DFT results

- La₂YIn₃Te₆ (C2/m, monoclinic): DFT-HSE06 calculated Eg^dir 1.23 eV, calculated band gap including spin-orbit coupling 0.41 eV, calculated spin-orbit-corrected direct band-gap energy 1.16 eV
- Li₄FeHfO₆ (C2, monoclinic): DFT-HSE06 calculated Eg^dir 1.86 eV, calculated band gap including spin-orbit coupling 1.56 eV
- KEuSiS₄ (P2₁/m, monoclinic): DFT-HSE06 calculated Eg^dir 0.40 eV [lab value: KEuSiS4 (P21): band gap = 1.72 eV]
- C₈H₈Cl₂CoN₂S₂ (C2/c, monoclinic): DFT-HSE06 calculated Eg^dir 2.95 eV
- MnZrV₂O₆ (P1, triclinic): DFT-HSE06 calculated Eg^dir 2.47 eV
- HgSb₄Se₇ (P3̄m1, trigonal): DFT-HSE06 calculated Eg^dir 0.33 eV, calculated band gap including spin-orbit coupling 0.24 eV, calculated spin-orbit-corrected direct band-gap energy 0.24 eV
- Cm₂ReO₅ (I4/m, tetragonal): DFT-r2SCAN calculated Eg^dir 1.30 eV
- MnCrTeO6 (C2/c): DFT-HSE06 calculated Eg^dir 1.50 eV, calculated band gap including spin-orbit coupling 1.41 eV
- CdSeCl (P2/m, monoclinic): DFT-HSE06 calculated Eg^dir 2.45 eV, calculated band gap including spin-orbit coupling 2.31 eV
- BaCuAmO2(BO3) (P4bm): DFT-r2SCAN calculated Eg^dir 0.27 eV, calculated band gap including spin-orbit coupling 0.06 eV
- K₃TcH₈ (I4̄2m, tetragonal): DFT-HSE06 calculated Eg^dir 3.76 eV, calculated band gap including spin-orbit coupling 3.61 eV
- Ag3PS3 (P21/c): DFT-HSE06 calculated Eg^dir 2.33 eV, calculated band gap including spin-orbit coupling 2.25 eV
- Ca₂ZnPN (P2₁/m, monoclinic): GW (G0W0@r2SCAN) calculated Eg^dir 2.36 eV, VBM quasiparticle weight Z 0.76, Z(CBM) 0.79, calculated band gap including spin-orbit coupling 1.99 eV, calculated spin-orbit-corrected direct band-gap energy 2.36 eV
- YWN₃ (C2/m, monoclinic): DFT-HSE06 calculated Eg^dir 1.58 eV, calculated band gap including spin-orbit coupling 1.39 eV, calculated spin-orbit-corrected direct band-gap energy 1.57 eV
- Rb₄SeS (R3̄m, rhombohedral): DFT-HSE06 calculated Eg^dir 2.97 eV, calculated band gap including spin-orbit coupling 2.75 eV
- LaAu₂O₄ (C2/c, monoclinic): DFT-HSE06 calculated Eg^dir 1.92 eV, calculated band gap including spin-orbit coupling 1.83 eV
- Al₂Se₂S (Imm2, orthorhombic): DFT-HSE06 calculated Eg^dir 3.17 eV, calculated band gap including spin-orbit coupling 3.17 eV
- C7H4EuO5P (Pna21): DFT-HSE06 calculated Eg^dir 2.10 eV
- CeLuCu₂O₂S₂ (P4mm, tetragonal): DFT-HSE06 calculated Eg^dir 2.33 eV
- Ba₂BiScS₅ (Cmc2₁, orthorhombic): r2SCAN+rVV10 calculated Eg^dir 1.23 eV, calculated band gap including spin-orbit coupling 1.06 eV
- Na2RhNpSe4 (P2/m): DFT-HSE06 calculated Eg^dir 0.86 eV
- CaZnSbH (P3m1): DFT-HSE06 calculated Eg^dir 2.52 eV, calculated band gap including spin-orbit coupling 1.32 eV, calculated spin-orbit-corrected direct band-gap energy 2.27 eV
- Ba₃SrRu₂O₉ (P3̄m1, trigonal): DFT-HSE06 calculated Eg^dir 2.65 eV
- C9H7N5 (P-1): r2SCAN+rVV10 calculated Eg^dir 3.89 eV
- HgHfS₂ (R3m, rhombohedral): DFT-HSE06 calculated Eg^dir 0.76 eV, calculated band gap including spin-orbit coupling 0.41 eV, calculated spin-orbit-corrected direct band-gap energy 0.76 eV
- Cs₂InBr₅ (I4mm, tetragonal): r2SCAN+rVV10 calculated Eg^dir 2.98 eV
- CsAgFeF₆ (Pnma, orthorhombic): DFT-HSE06 calculated Eg^dir 2.48 eV
- SrPtOsO₆ (P312, trigonal): DFT-HSE06 calculated Eg^dir 1.43 eV
- RbAs₂S₄ (P1̄, triclinic): r2SCAN+rVV10 calculated Eg^dir 2.17 eV
- Ac₂AgIrO₈ (P1̄, triclinic): DFT-HSE06 calculated Eg^dir 1.20 eV
- Ba3TaN3Cl2 (P63cm): DFT-HSE06 calculated Eg^dir 3.05 eV, calculated band gap including spin-orbit coupling 2.96 eV, calculated spin-orbit-corrected direct band-gap energy 3.04 eV
- SmTbY₂N₄ (P2/m, monoclinic): DFT-HSE06 (remark: 4f levels left out) calculated Eg^dir 0.88 eV